First-principles data

[Boltzmann equation in PBEsol] SeTe2Zn3 in Imm2, orthorhombic, temperature: 300: mean κL at room temperature (BTE, PBEsol) = 10.94 W/m-K, lattice thermal conductivity along the least conductive direction at room temperature (BTE, PBEsol) = 10.69 W/m-K, lattice thermal conductivity anisotropy κ_max/κ_min at room temperature (PBEsol, BTE) = 1.06, mean relative phonon linewidth at room temperature (BTE, PBEsol) = 1.09 %, interband tunnelling share of κ_lat at room temperature (Boltzmann equation, PBEsol functional) = 0.83 %
[r²SCAN with the gap of HSE06, with independent particles] GaInN2 in Pmc2_1, orthorhombic: maximum principal index of refraction at λ = 1550 nm = 2.46
[DFT (r2SCAN)] zircon GdO4V (remark: without scattering by spins): a-axis lattice thermal conductivity at room temperature (r2SCAN, phonon BTE) = 7.51 W/m-K, lattice contribution to the thermal conductivity along b at room temperature (Boltzmann transport, r2SCAN meta-GGA) = 7.51 W/m-K, c-axis lattice thermal conductivity at room temperature from the Boltzmann transport equation with r2SCAN = 9.30 W/m-K, average LTC at room temperature excluding isotope scattering, from r2SCAN Boltzmann transport calculations = 8.14 W/m-K, κL along the highest-κ direction at room temperature (r2SCAN, BTE) = 9.30 W/m-K [experiment: thermal conductivity 8.5 W/(m K) (in the basal plane, 295 K, quasi-one-dimensional flash method), thermal conductivity 12.3 W/(m K) (along c, 300 K, steady-state longitudinal heat flow)]
[DFT (r2SCAN)] Gd3Cu3Sb4 in I-43d: mass density = 8.59 g cm⁻³, energy above the convex hull of competing phases = -2 meV/atom, crystal binding energy relative to isolated atoms = 4.22 eV per atom
[DFT (r2SCAN)] Al2NZr3 in P4_132, cubic, (110) surface: specific surface energy = 1.89 J m-2
[r²SCAN, with independent particles] orthorhombic CrGdO3, gap: own, wavelength: 193, period: 100, width: 30, height: 150: real part of the film's complex refractive index at 193 nm = 2.21, 193 nm k value of the film = 1.01
[DFT (r2SCAN)] YCo3Ni2 in P6/mmm, (11-21) surface: workfunction = 4.02 eV
[r²SCAN+rVV10] InLa3Te6 in P2_1/m, monoclinic: ε(0) = 28.3